Computed values

2H-molybdenum ditelluride (No. 194)
functional: HSE06@PBE
calculated max. energy gap near EF: 1.093 eV
calculated E_LUMO − E_HOMO: 1.093 eV
experiment: band gap 0.94 eV (room-temperature photoluminescence)

ordered Ga0.5Al0.5N(11-20) (No. 156), slab thickness = 6.3 Å
functional: HSE06@PBE
calculated band gap Eg: 3.41 eV

Ba4Zr2SnPbO12 (No. 139)
functional: DFT-PBE
atomic volume: 15.3 Å³/atom

Ge3Si (P63mc), (10-10) surface, 7.0 Å film, hydrogen-capped
functional: DFT-r2SCAN
E_vac − E_CBM: 3.48 eV

MoSSe (No. 8), nanosheet, 1 layer thick
functional: DFT (LDA)
remark: doubtful
E_vac − E_CBM: 4.03 eV

SnBiSbS4, nanosheet
functional: DFT-PBEsol
length of lattice vector a: 3.957 Å
thickness t measured between outermost atomic centres: 9.887 Å

indium copper oxide InCu7O4 (No. 12), neutral copper vacancy (site 4 of 4), 24-atom cell, μi = μi(pure element)
functional: MACE-MPA-0+D3(BJ) (machine-learned potential)
defect formation energy: 0.01 eV

manganese vanadium oxide MnVO4 (No. 31)
functional: WC
remark: doubtful: it includes the strain energy of another functional's geometry
formation enthalpy: -2.14 eV atom⁻¹